Na3LaMn3O3(AsO4)3 (P63/m): theory against experiment

Volume
- calculated, r2SCAN+U: 13.17 Å³/atom
- lab: 13.03 Å³/atom (293 K, diffraction)